DFT results

When wurtzite-derived Mg2PN3 (+1% [001] uniaxial strain, lateral dimensions fixed) is calculated with HSE06, the calculated smallest direct gap is 5.815 eV.
When ordered Sc0.2Ga0.4Al0.4N (R3m) ((0001) biaxial strain, ε = +0.5%) is calculated with HSE06, the calculated smallest direct gap is 3.755 eV, the ΔE vs. the undeformed cell is 0.761 meV/atom and the mean in-plane stress (negative in compression) is 2.093 GPa.
We ran DD-r²SCANH on Sc2ZnSnO6 (R3) (+2% [0001] uniaxial strain, lateral dimensions fixed) and found that its calculated smallest direct gap is 5.750 eV.
We ran TM on Al2Si2O7 (C2/m) and found that its calculated smallest direct gap is 5.480 eV.
We ran DD-r²SCANH on WAlO4 (C2/m) ((010)-plane biaxial strain: +1%, cell clamped out of plane) and found that its calculated smallest direct gap is 2.891 eV.
We ran HSE06+D3(BJ) on H4SnP2F2 (C2/m) ((001) biaxial strain, ε = -3%) and found that its calculated smallest direct gap is 2.605 eV, its ΔE vs. the undeformed cell is 5.923 meV/atom and its mean in-plane stress (negative in compression) is -2.351 GPa.
When NaSr2LaSe4 (P2/m) is calculated with r²SCAN+SOC, the calculated smallest direct gap is 1.779 eV.
We ran HSE06 on CaAg2S2 (P-3m1) and found that its calculated smallest direct gap is 1.892 eV.
When ordered LiMg0.5Zn0.5Bi (P-4m2) (at the lattice parameters of Li2MgZnSb2) is calculated with LDA, the calculated smallest direct gap is 0.206 eV.
When Ga3AlN3P (R3m) ((0001) biaxial strain, ε = +1%) is calculated with M05, the calculated smallest direct gap is 1.768 eV.
We ran DD-r²SCANH+SOC on CsGaS2-mC16 (C2/c) and found that its calculated smallest direct gap is 5.521 eV.
We ran PBEsol+D3 on wurtzite SiC (uniaxially strained by +1% along [11-20]) and found that its calculated smallest direct gap is 3.749 eV. Measurements on unstrained SiC (cubic, F-43m) find a smallest direct gap of 6.0 eV (300 K).
When BiSbO3 (Pna2_1) (uniaxially strained by +3% along [100]) is calculated with HSE06, the calculated smallest direct gap is 3.370 eV.
When Ga2In3N5 (R3m) is calculated with r2SCAN, the calculated smallest direct gap is 0.337 eV.
When Mg6SO3Se2 (P1) ((100) biaxial strain, ε = +3%) is calculated with HSE06, the calculated smallest direct gap is 2.549 eV.
We ran vdW-DF3-opt1 on Bi3SbSe2Te4 (R3m) (+1.5% uniaxial strain along [1-100], other dimensions held) and found that its calculated smallest direct gap is 0.464 eV.
We ran mBJ on AlGa5N6 (R3) and found that its calculated smallest direct gap is 3.431 eV.
When KMgPCl6 (P312) (+1.2% biaxial strain in the (10-10) plane) is calculated with PBEsol0, the calculated smallest direct gap is 4.823 eV.
We ran HSE06 on GeSi5C6 (C222) and found that its calculated smallest direct gap is 2.346 eV.
We ran SCAN on ordered MgS0.2Se0.2Te0.6 (R3m) (uniaxially strained by +0.8% along [0001]) and found that its calculated smallest direct gap is 2.173 eV.
We ran HSE06 on Li2PbGeS3Se (Cm) ((010) biaxial strain, ε = +1%) and found that its calculated smallest direct gap is 3.021 eV.
We ran DD-r²SCANH on Rb2ZnI3Cl (Immm) and found that its calculated smallest direct gap is 3.977 eV.
We ran PBEsol+D3(BJ) on La2S2Te (Immm) and found that its calculated smallest direct gap is 2.134 eV.
We ran HSE06 on In2O3 (C2/m) (at the lattice parameters of Y2O3) and found that its calculated smallest direct gap is 1.548 eV. In the lab, unstrained In2O3 (bixbyite, Ia-3) shows a band gap of 2.9 eV.
We ran TPSSh on GaVO4 (P2/c) and found that its calculated smallest direct gap is 2.390 eV.
When ZnAl4As4S (R3m) (+0.8% biaxial strain in the (0001) plane) is calculated with HISS, the calculated smallest direct gap is 2.671 eV.
When Ga4SiO4 (I-4) is calculated with PBEsol, the calculated smallest direct gap is 1.301 eV.
We ran PBEsol on MgTa2O6 (P4_2/mnm) (uniaxially strained by -0.8% along [110]) and found that its calculated smallest direct gap is 3.017 eV. Measurements on MgTa2O6 (P42/mnm) find an optical gap of 4.28 eV (at an unstated temperature, from the absorption edge in transmission, on a single crystal).
When half-Heusler HfRhAs (F-43m) is calculated with LDA+SOC, the calculated smallest direct gap is 0.248 eV.
We ran HSE06 on HgGa2S2Se2 (C2) and found that its calculated smallest direct gap is 2.155 eV.
We ran PBEsol on SrSe (P63/mmc) and found that its calculated smallest direct gap is 2.334 eV. In experiments on SrSe (NaCl structure, Fm-3m), the smallest direct gap is 4.47 eV (2 K, at X).
When B4 MgSe ((10-10)-plane biaxial strain: +2.4%, cell clamped out of plane) is calculated with RS-DDH, the calculated smallest direct gap is 3.862 eV. Experiment gives unstrained MgSe (zinc blende, F-43m) a band gap of 4.05 eV (300 K).